First-principles data

At the DFT-LDA level, SrCoAsO2 (P4/mmm) shows a calculated band-gap energy of 0.00 eV.

Measurements on Al0.4Ga0.6N (alloy, wurtzite, P63mc) find a band gap of 4.22 eV (film, 295 K, optical transmission). According to PBE0, Ga3Al2N5 (I-4m2) has a calculated band-gap energy of 4.28 eV.

At the r2SCAN meta-GGA level, La$_2$Ba$_2$CuO$_6$ (I4/mmm) (lattice fixed to that of Tl$_2$Ba$_2$CuO$_6$) shows a calculated band-gap energy of 0.00 eV.

At the DFT-LDA level, VW$_4$C$_5$ (P$\bar{6}$m2) shows a calculated band-gap energy of 0.00 eV.

According to DFT-LDA, FeCoPt$_2$B$_4$ (Pm) (biaxial ε$_∥$ = +1.6%, (100) plane) has a calculated band-gap energy of 0.00 eV.

According to DFT-LDA, Ga3AlNSb3 (P3m1) has a calculated band-gap energy of 0.00 eV.

At the GGA-PBE level, VGe$_3$ (Pm$\bar{3}$n) (uniaxially strained by -0.75% along [111]) shows a calculated band-gap energy of 0.00 eV.

According to r2SCAN+D3(BJ), ordered In$_{0.25}$Ga$_{0.75}$Se$_{0.75}$S$_{0.25}$ (P3m1) (under 6 GPa) has a calculated band-gap energy of 0.97 eV.